Simulation summary

- Be2TeSe in P-4m2: r2SCAN electronic permittivity 6.28, ionic permittivity 1.75, refractive index 2.51, birefringence 0.003, reflectance below the gap 0.185, electronic polarisability 12.1 Å³ per formula unit
- Co1 O5 Sb1 Sr1 in No. 15: HSE06 electronic permittivity 4.09, refractive index 2.02, birefringence 0.170, reflectance below the gap 0.115, electronic polarisability 13.0 Å³ per formula unit
- Ca2 N4 Sr1 W1 in No. 61: HSE06 electronic permittivity 4.65, refractive index 2.16, birefringence 0.040, reflectance below the gap 0.134, electronic polarisability 17.5 Å³ per formula unit
- alpha-FeSO$_{4}$: r2SCAN+U and HSE06 electronic permittivity 2.84, ionic permittivity 4.38, refractive index 1.69, birefringence 0.016, reflectance below the gap 0.065, electronic polarisability 6.34 Å³ per formula unit
- B-type AlP$_{3}$O$_{9}$ in No. 14: HSE06 electronic permittivity 2.18, refractive index 1.48, birefringence 0.018, reflectance below the gap 0.037, electronic polarisability 12.3 Å³ per formula unit; vs experimental value: AlP3O9 (amorphous): refractive index = 1.531 (at 546.1 nm)
- petedunnite (CaZnSi2O6) in C2/c: HSE06 electronic permittivity 2.95, refractive index 1.72, birefringence 0.035, reflectance below the gap 0.070, electronic polarisability 10.4 Å³ per formula unit; vs experimental value: refractive index = 1.72 (powder, at 589 nm, middle principal value, optical microscopy)
- Cs2 Mn1 O4 in No. 62: HSE06 electronic permittivity 2.85, refractive index 1.69, birefringence 0.026, reflectance below the gap 0.065, electronic polarisability 13.5 Å³ per formula unit
- CaIn2P2 in P63/mmc: HSE06 electronic permittivity 9.73, refractive index 3.12, birefringence 0.104, reflectance below the gap 0.265, electronic polarisability 22.0 Å³ per formula unit
- Nb1 O4 Ti1 in No. 12: r2SCAN+U and HSE06 electronic permittivity 5.19, ionic permittivity 14.7, refractive index 2.28, birefringence 0.230, reflectance below the gap 0.152, electronic polarisability 11.0 Å³ per formula unit
- Sr2YAlTe5 in Cmc21: HSE06 electronic permittivity 6.86, refractive index 2.62, birefringence 0.077, reflectance below the gap 0.200, electronic polarisability 47.0 Å³ per formula unit
- La4 O7 S3 Si2 in No. 141: HSE06 electronic permittivity 4.53, refractive index 2.13, birefringence 0.016, reflectance below the gap 0.130, electronic polarisability 34.4 Å³ per formula unit
- In1 Te1 in No. 187: HSE06 electronic permittivity 8.25, refractive index 2.87, birefringence 0.150, reflectance below the gap 0.234, electronic polarisability 12.1 Å³ per formula unit